Compound  Space group  Case  expt.  Theory  Remark  Result
ordered CdS0.75Se0.25(11-20)  P3m1  8.5 Å thick layer  -  PBE  -  CBM depth below vacuum 4.29 eV
SnSiTe  P4/nmm  bromine replacing tellurium (Br_Te), substitution level 1/8  -  r²SCAN+rVV10  -  electronic DOS in a window of about ±0.4 eV centered on the Fermi energy 0.356 states/eV per atom
Sn3SiGe3C  R3m  -  -  PBE  -  Hill shear modulus 30.33 GPa; Young's modulus (Voigt–Reuss–Hill average) 77.96 GPa; highest phonon frequency at q = 0 for the cell used in the calculation 524.6 1/cm; mixing energy relative to Sn3SiGe4 and Sn3SiC4 in the P-43m structure 163.7 meV/atom; Poisson's ratio (Voigt–Reuss–Hill average) 0.285; calculated Vickers hardness (empirical relation) 4.579 GPa
PdTa2S2Se4  Cm  sheet, 2 layers  -  r²SCAN+rVV10  -  electronic DOS in a window of about ±0.2 eV centered on the Fermi energy 0.124 states/eV per atom
zinc-blende CdTe  F-43m  (110) surface, 11.7 Å film  -  vdW-DF-C09  -  specific surface energy 0.41 J/m2
Mg5S4Se  I-4m2  P substituting for S (site 2 of 2), 12.5% P  -  PBEsol  doubtful  total spin moment per cell 1 Bohr magnetons
Cd4Hg4Te7Se  P3m1  -  -  PBEsol  -  volume per atom 33.7 Å³/atom
chalcopyrite copper gallium diselenide(110)  I-42d  7.9 Å thick layer  -  PBEsol  -  ⟨dNN⟩ 2.362 Å; film thickness (nucleus to nucleus) 6.678 Å; minimum nearest-neighbour distance 2.310 Å
α-PbO2-type SnO2  Pbcn  -  SnO2 (Pbcn): band gap = 3.74 eV (film, optical transmission)  r2SCAN  -  computed Eg (direct) 1.521 eV
Ba3SrSi8  R32  neutral Si vacancy (site 1 of 2), 24-atom cell  -  PBEsol  -  total spin moment per cell 0.093 Bohr magnetons; maximum site-projected spin moment 0.005 Bohr magnetons
ScGaAl2O6  R3  neutral Al-on-Ga antisite, 40-atom cell, from the pure elements  -  PBEsol  -  formation enthalpy -2.81 eV
orthorhombic ZnGeN2  Pna21  (100) surface, 13.8 Å film  -  PBE  -  ⟨dNN⟩ 1.879 Å; film thickness (nucleus to nucleus) 12.21 Å; minimum nearest-neighbour distance 1.767 Å
rhombohedral antimony selenide  -  two-dimensional crystal, 3-layer slab  bulk Sb2Se3 (Pnma): band gap = 1.2 eV (300 K)  r²SCAN+rVV10  -  computed band-gap energy 0.26 eV
TiVO4(100)  Cmmm  6.4 Å thick layer  -  PBEsol  doubtful  electronic DOS in a window of about ±0.2 eV centered on the Fermi energy 0.219 states/eV per atom; degree of spin polarisation around EF 94.11 %
KBa3  Fm-3m  -  -  PET-MAD-S 1.6 (machine-learned potential)  -  volume per atom 66.0 Å³/atom
InGa2Al3N6  P3m1  neutral aluminum self-interstitial (Al_i), 48-atom host supercell  -  PBE  -  largest displacement of a host atom 0.328 Å